DFT results

With DFT (PBEsol), we obtain for orthorhombic Sc3CoC4 [Immm] an average volume per atom of 10.8 Å³ per atom. Experimentally, it has a volume of 11.11 Å³/atom (293 K, diffraction). Calculations on orthorhombic Ag3Cu4Al5 [Cmm2] (under 5 GPa) with PET-OMat-S (machine-learned potential) yield an average volume per atom of 14.8 Å³ per atom. Calculations on LaPbAlNbO6 [F-43m] with PET-OMat-S (machine-learned potential) yield an average volume per atom of 12.4 Å³ per atom. Calculations on hexagonal B6N5P [P-62m] with rev-vdW-DF2 yield an average volume per atom of 10.0 Å³ per atom. With DFT (PBEsol), we obtain for TiTaRu2 [P4/mmm] (+0.5% uniaxial strain along [001]) an average volume per atom of 14.8 Å³ per atom. With DFT (r2SCAN), we obtain for tetragonal InGe [I-4m2] an average volume per atom of 22.6 Å³ per atom. With BLYP, we obtain for rhombohedral PZT 50/50 [R3m] an average volume per atom of 14.5 Å³ per atom. With DFT (r2SCAN), we obtain for cubic Ni2PdSn [Fm-3m] an average volume per atom of 13.7 Å³ per atom.